First-principles data

According to DFT-r2SCAN, Mg2Mn2NiAs3 [P6_3/mmc] has a net magnetic moment of 0.0 μB per atom.

At the PBE+U level, cobaltic oxide [C2/m] shows a net magnetic moment of 0.5 μB per atom.

At the DFT-HSE06 level, half-Heusler HfRhBi shows a calculated least direct gap of 0.75 eV.

At the DFT-r2SCAN level, CoFeSe4 [P2/m] (spin-paired calculation) shows a volume of 17 Å³ per atom.

According to DFT-r2SCAN, Ba2CaBiO6 [Fm-3m] has a volume of 16 Å³ per atom.

According to DFT-HSE06, BiCu3S3 [R3c] has a calculated least direct gap of 2.12 eV. In the lab, BiCu3S3 (P212121) shows a smallest direct gap of 1.18 eV (film, 80 K, optical absorption onset).

At the the Bethe-Salpeter equation (on r2SCAN's bands) level, potassium thioantimonate [I-43m] (gap: HSE06) shows a binding energy of the lowest singlet exciton by the Bethe-Salpeter equation of 1.151 eV, a height of the first bright exciton above the lowest singlet of 473 meV, a total oscillator strength of the first bright exciton of 1.89 per nm³, a best-polarised oscillator strength of the first bright exciton of 1.9 per nm³ and a height of the lowest singlet exciton above the lowest triplet of 341.4 meV.

According to GW (G0W0 from r2SCAN), HfZr2Se4S2 [P-3m1] (start: r²SCAN) has a calculated band gap of 1.4 eV.

According to r2SCAN+rVV10, Sr2BiH [P4/mmm] has a density of 5.17 g/cm³, an energy above competing phases of 111 meV/atom and a cohesive energy of 3.09 eV/atom.

According to an optimally tuned hybrid with spin-orbit coupling, RhTeI [C2/m] has a calculated band gap of 0.8 eV.

According to r2SCAN+rVV10, bromine monofluoride [P2_1] has a net magnetic moment of 0.0 μB per atom.

According to r2SCAN+rVV10, Rb2AgIrBr6 [P-3m1] has a density of 5.07 g/cm³, an energy above competing phases of 14 meV/atom and a cohesive energy of 3.17 eV/atom.

According to DFT-r2SCAN, LaLuF6 [P2_1/m] (spin-paired calculation) has a volume of 13 Å³ per atom.

According to DD-r2SCANH with spin-orbit coupling, TeOF2 [Pnma] has a calculated band gap of 6.2 eV.

At the PBEsol's bands and phonons, by Fröhlich's formula level, beta-magnesium arsenide shows a Fröhlich coupling α of the more strongly coupled carrier of 0.6.

According to r2SCAN+U, Mn5O2(BO3)2 [C2] has a calculated least direct gap of 2.29 eV.

At the DFT-HSE06 level, HgTi2N2Cl4 [Pc] shows a calculated band gap of 1.6 eV.

According to r2SCAN+rVV10, NiMn2Se3 [P6_3/mcm] has a formation energy of -0.7 eV per atom.

According to r2SCAN+U, Fe4O(BO3)3 [P1] has a formation energy of -2.1 eV per atom.

At the r2SCAN+rVV10 level, CsVCl2F [Cmcm] shows a formation energy of -2.4 eV per atom.

At the DFT-r2SCAN level, VCrBe4 [P-3m1] shows a bulk modulus of 128 GPa.

According to r2SCAN+U, LiCo2O4 [C2/c] has a formation energy of -1.4 eV per atom.

According to rev-vdW-DF2, SiNCl [Pca21] has a density of 2.43 g/cm³ and an energy above competing phases of -11 meV/atom.

At the DFT-r2SCAN level, MgOsGe2 [Immm] shows a net magnetic moment of 0.0 μB per atom.